Computed values

MnPd3O6 [Cmmm, No. 65] by PBEsol+DMFT at 600 K, paramagnetic => largest instantaneous local magnetic moment along one axis from DMFT 4.84 Bohr magnetons, largest persistent on-site moment along one axis in the paramagnetic DMFT solution 4.8 Bohr magnetons, PM-phase electronic gap within DMFT 0.6 eV
As2P2Te [P212121, No. 19] by DD-RSH-CAM with spin-orbit coupling => computed bandgap energy 1.65 eV
VOBr [Pmmn, No. 59] by r2SCAN+U+rVV10 => total magnetic moment per atom 0.00 Bohr magnetons per atom
ThSn2 [Cmcm, No. 63] by r²SCAN => ρ 9.09 g/cm³, formation energy with respect to competing phases -54 meV atom⁻¹, cohesive energy (E_coh) 4.74 eV per atom, density of states at the Fermi level 0.35 per eV per atom
La2Lu2Hf3O12 [P1, No. 1], spin-unpolarized by GGA-PBE => ρ 8.60 g/cm³, cohesive energy (E_coh) 7.31 eV per atom
IrTe2Br [Pmma, No. 51] by HSE => computed bandgap energy 0.57 eV
AlCrF6 [R-3, No. 148] by r2SCAN+U => computed bandgap energy 3.86 eV
LuAuTe2 [P-3m1, No. 164] by r2SCAN+rVV10 => volume 27.1 Å³/atom
CsCu3S2 [P-3m1, No. 164] by HSE => volume 28.9 Å³/atom
WSb2O6 [P21/c, No. 14] by GGA-PBE => total magnetic moment per atom 0.00 Bohr magnetons per atom
ThTi2N4 [Pnma, No. 62] by r²SCAN => ρ 6.58 g/cm³, formation energy with respect to competing phases -77 meV atom⁻¹, cohesive energy (E_coh) 6.76 eV per atom
BaCaP2O6 [P312] by r2SCAN+rVV10 => ρ 3.50 g/cm³, formation energy with respect to competing phases 58 meV atom⁻¹, cohesive energy (E_coh) 5.81 eV per atom
NiMoO(PO4) [C2/c, No. 15] by r²SCAN => ρ 4.81 g/cm³, formation energy with respect to competing phases 82 meV atom⁻¹, cohesive energy (E_coh) 5.39 eV per atom
ZnMn6O7 [R-3, No. 148] by r2SCAN+U => total magnetic moment per atom 0.00 Bohr magnetons per atom
ZnCo4O5 [I-4] by r²SCAN => volume 11.6 Å³/atom
C5H10PN [P1, No. 1] by r2SCAN+D4 => volume 9.9 Å³/atom
YSF [R-3m, No. 166] by GGA-PBE => ρ 3.92 g/cm³, formation energy with respect to competing phases 16 meV atom⁻¹, cohesive energy (E_coh) 5.79 eV per atom; vs experiment: YSF (hexagonal β, P63/mmc): density 3.93 g/cm³ (293 K, directly measured, not X-ray, direct density measurement)
MnRhCuSb [F-43m, No. 216] by r²SCAN => maximum local magnetic moment 3.97 Bohr magnetons, saturation magnetization 0.80 T, absolute DOS spin polarization at EF 32 %, lowest energy among non-FM spin configurations, referenced to FM 14 meV per magnetic atom
IrO2F2 [P21/c, No. 14] by r²SCAN => maximum local magnetic moment 0.74 Bohr magnetons, saturation magnetization 0.00 T, absolute DOS spin polarization at EF 0.0 %, lowest energy among non-FM spin configurations, referenced to FM -41 meV per magnetic atom
Er2Yb3Mg4 [I4mm, No. 107] by GGA-PBE => G-modulus 17 GPa, elastic modulus (E) 43 GPa
Ba3Tm4O9 [R32, No. 155] by r²SCAN => ρ 7.83 g/cm³
La2Os2Be5I [P-3m1, No. 164] by r2SCAN+rVV10 => total magnetic moment per atom 0.00 Bohr magnetons per atom
GdB6 [Pm-3m, No. 221] by GGA-PBE => maximum local magnetic moment 6.78 Bohr magnetons, saturation magnetization 0.00 T, absolute DOS spin polarization at EF 0.0 %, lowest energy among non-FM spin configurations, referenced to FM -9 meV per magnetic atom; vs experiment: ordered moment 6.9 μB (for Gd, neutron diffraction)
Cu2Mg3Ni2O8 [C2/m, No. 12] by r²SCAN => total magnetic moment per atom 0.00 Bohr magnetons per atom